FeLiSbO₄ in Pnma
functional: DFT (LDA)
remark: not the ground state
magnetization M: 0.59 μB/atom

FeReAs in P-62m, constrained to the MnFeAs lattice
functional: DFT-PBE
magnetization M: 0.63 μB/atom

CoW₆Mo in P-6m2
functional: vdW-DF-cx
magnetization M: 0.05 μB/atom

Co₃Fe₃Si₂ in R3m, ε_biax = -4.5% in the (0001) plane
functional: WC
magnetization M: 1.25 μB/atom
expt.: unstrained Fe1.5Co1.5Si (alloy, Fm-3m): saturation moment per atom = 1.405 μB (1.8 K, SQUID magnetometry)

PbAuPr in P6₃/mmc, constrained to the PrAuSn lattice
functional: DFT-PBE
magnetization M: 0.73 μB/atom

Co₃VCaB in P6/mmm
functional: DFT-PBE
magnetization M: 0.00 μB/atom

MnAu in Pm-3m
functional: DFT-PBEsol
remark: not the ground state
magnetization M: 2.01 μB/atom

VMnAl2B2 in Amm2, +2% biaxial strain in the (001) plane, other dimensions held
functional: DFT-PBEsol
magnetization M: 0.16 μB/atom

Ta₃Cr₃C₄ in P-3m1, 5 GPa
functional: DFT-PBEsol
magnetization M: 0.22 μB/atom

SnRuPb₂O₆ in P4/mmm
functional: DFT-r2SCAN
magnetization M: 0.20 μB/atom

CrBaSb₂ in I4/mmm, +1.5% strain along [001], no Poisson relaxation
functional: DFT-PBE
magnetization M: 0.00 μB/atom

CrZnSe2 in P3m1
functional: DFT-PBE
magnetization M: 1.00 μB/atom

CrTiHf₂N₄ in P2/m, ε_biax = +0.5% in the (100) plane
functional: DFT-PBE
magnetization M: 0.00 μB/atom

CoRh in Fd-3m
functional: DFT-PBEsol
magnetization M: 1.12 μB/atom

MnFeCo2Ni4 in P-4m2, on the lattice of MnFeNi4Pt2
functional: RPBE
magnetization M: 1.53 μB/atom

Cr₂Hf₄BN in P-3m1
functional: DFT-r2SCAN
magnetization M: 0.60 μB/atom

NiCoIn in P63/mmc, at 16 GPa
functional: revPBE
remark: doubtful
magnetization M: 0.19 μB/atom

Mn2AsBr in P3m1
functional: rVV10
magnetization M: 0.00 μB/atom

AlNiNa₂F₇ weberite, shear strain of +1.2% between the [100] and [001] directions
functional: DFT-PBEsol
magnetization M: 0.18 μB/atom
expt.: unstrained AlNiNa2F7 (Imma): saturation moment per atom = 0.0136 μB (spontaneous moment, extrapolated to 0 K, magnetisation)

CrNaO₂ in C2/m, +3% strain along [001], no Poisson relaxation
functional: DFT-PBE
magnetization M: 0.00 μB/atom

CoCd₂MgO₄ in R3m
functional: DFT-PBEsol
remark: not the ground state
magnetization M: 0.38 μB/atom

CrSi in Pm-3m
functional: AM05
magnetization M: 0.37 μB/atom

NdCuO₂ in I4₁/amd
functional: DFT-HSE06
magnetization M: 0.75 μB/atom

Al₂TiLaO₆ in R32, constrained to the LaYAl₂O₆ lattice
functional: DFT-r2SCAN
magnetization M: 0.10 μB/atom

NiCoY₂O₆ in P4mm, constrained to the Bi₂CoNiO₆ lattice
functional: DFT-PBEsol
magnetization M: 0.14 μB/atom

Cr₂Te₃ in R-3
functional: DFT-PBEsol
magnetization M: 0.02 μB/atom
expt.: CrTe1.5 (alloy, P-31c): saturation moment per atom = 0.72 μB (5 K, magnetisation isotherm)

VCdN₂ in R-3m, constrained to the MnVN₂ lattice
functional: DFT-r2SCAN
magnetization M: 0.25 μB/atom

gamma′-Co₄N
functional: DFT-PBE
magnetization M: 1.25 μB/atom

Fe3RuPtNi in P4mm
functional: DFT-PBEsol
remark: not the ground state
magnetization M: 1.55 μB/atom

MnSe in P6₃/mmc
functional: DFT-HSE06
remark: not the ground state
magnetization M: 2.37 μB/atom

NiAs-type CrAs in P63/mmc
functional: DFT-PBE
magnetization M: 1.15 μB/atom
expt.: CrAs (zincblende, F-43m): saturation moment per atom = 1.5 μB (film, 300 K, epitaxial on GaAs(001), field in plane, SQUID magnetometry)

V₂Cu₃Sb₄ in P6₃/mmc
functional: DFT-PBE
magnetization M: 0.00 μB/atom